Calculated properties

In experiments on unstrained Ba2OTe (P4/nmm), the volume is 31.49 Å³/atom (200 K, diffraction). At the GAM level, Ba2OTe (P4/nmm) (-1% biaxial strain in the (001) plane) shows a volume of 33.8 Å³ per atom.